Computed values

Within DFT (PBEsol), lead thiosilicate (space group Ama2) is found to have a low-frequency dielectric constant of 29.3. Within HSE06 hybrid DFT, Ca₂PtGaO₆ (space group R-3) (at 16 GPa) is found to have a DOS near EF (about ±0.2 eV) of 0.262 states/eV per atom. Within DFT (PBEsol), Ag2As (space group P4/nmm) is found to have a ΔHf of 0.13 eV atom⁻¹. Sc₂InAlN₄ (space group R-3m) was studied in DFT-LDA, where its me* equals 0.53 m₀. Within rVV10, Li₂TeI₄Br₂ (space group C2) is found to have a Voigt–Reuss–Hill shear modulus of 7.46 GPa, an aggregate Young's modulus Y (VRH) of 19.28 GPa, a max. Γ phonon freq. (computed cell) of 249.4 cm^-1, an enthalpy of mixing ΔH_mix from the P-31m end members Li₂TeI₆ and Li₂TeBr₆ of 6.606 meV atom⁻¹ and a νH of 0.293. Within HSE06+D3(BJ), γ-gallium selenide (remark: doubtful: it includes the strain energy of another functional's geometry) is found to have a ΔHf of -0.67 eV atom⁻¹. In the lab, GaSe (phase not stated) shows a formation enthalpy of -161.2 kJ/mol. Within DFT (PBEsol), B₃As₂Sb (space group P3m1) (-0.75% biaxial strain in the (10-10) plane) is found to have an average volume per atom of 14.8 Å³/atom. α-hexacelsian (barium aluminosilicate) was studied in HSE06 hybrid DFT, where its calculated Eg equals 6.74 eV. InGaAl2Sb4 (space group Amm2) was studied in r2SCAN meta-GGA, where its ΔHf equals -0.24 eV atom⁻¹. Within HISS, Sc₃AlO (space group Pmmm) is found to have a calculated Eg of 0.00 eV. calcium ferrite-type strontium indate (-1% biaxial strain in the (010) plane) was studied in r2SCAN meta-GGA, where its average volume per atom equals 13.1 Å³/atom. When unstrained SrIn2O4 (Pnma) is measured, the volume is 13.10 Å³/atom (diffraction). NiGe (space group P4/nmm) (-4.5% biaxial strain in the (110) plane) was studied in PET-MAD-S 1.6 (machine-learned potential), where its average volume per atom equals 12.3 Å³/atom. Measurements on unstrained NiGe (Pnma) find a volume of 13.40 Å³/atom (diffraction).